DFT results

Formula  Space group  System  Method  Theoretical electronic band gap [eV]  expt.
chalcopyrite GaCuTe$_{2}$  No. 122  -  vdW-DF-C09  0.3  band gap 1.24 eV (at about 300 K)
CdZn3O4  Amm2  +1% biaxial strain in the (001) plane  DFT-PBE  0.2  CdZn3O4 (alloy, P63mc): band gap 2.46 eV (film, near-band-edge luminescence)
trigonal As$_{4}$AlGaN$_{3}$P$_{3}$  No. 156  -  DFT (LDA)  0.0  -
anatase HfO$_{2}$  -  -  vdW-DF-C09  4.3  HfO2 (phase not stated): band gap 5.8 eV (approximate)